Computed values

In experiments on AsB (F-43m), the highest zone-centre phonon is 698 cm⁻¹ (zinc blende, single crystal, 294 K, Raman spectroscopy). According to GFN1-xTB (tight binding), cubic AsB (remark: without LO-TO splitting) has a highest-frequency Γ mode without LO–TO splitting of 703 cm-1.
At the r2SCAN level, tetragonal AlB2N2P (#119) (at 10 GPa) shows a mean atomic volume of 9 Å^3/atom.
At the PET-OMAD-S (machine-learned potential) level, hexagonal C2SSeY4 (#187) shows a lowest optical phonon frequency at Γ (imaginary shown as negative) of 68.38 cm-1.
At the r2SCAN level, orthorhombic CaS2 (#71) (remark: without LO-TO splitting) shows a highest-frequency Γ mode without LO–TO splitting of 489 cm-1.